formula	symmetry	theory	cell volume per atom [Å^3/atom]	expt.
spinel zinc gallate	Fd-3m	LDA	10.0	-
TlAgTe2	I-4m2	HSE	29.5	volume = 29.23 Å³/atom (diffraction)
Tl	P63/mmc	vdW-DF3-opt2	29.8	volume = 28.04 Å³/atom (5 K, diffraction)
Ag<sub>3</sub>Ba<sub>4</sub>Ge<sub>20</sub>	Pm-3n	revTPSS	23.5	volume = 23.59 Å³/atom (diffraction)
chalcopyrite copper aluminum telluride	-	HSEsol	26.8	-
B2 cesium bromide	-	r2SCAN-L	39.8	-
PbCl2-type thorium(IV) sulfide	Pnma	r²SCAN	22.7	volume = 22.29 Å³/atom (diffraction)
2H-MoSe2	P63/mmc	optB86b-vdW	20.5	-
C14 Cr<sub>2</sub>Ti	P6<sub>3</sub>/mmc	HSE06+D3	12.8	volume = 14.05 Å³/atom (diffraction)
spinel CoCr2O4	Fd-3m	r²SCAN	10.3	volume = 10.34 Å³/atom (diffraction)
antifluorite potassium telluride	-	B3LYP	47.3	volume = 45.15 Å³/atom (diffraction)
rutile ZnF2	P42/mnm	r2SCAN+D4	11.4	volume = 11.56 Å³/atom (diffraction)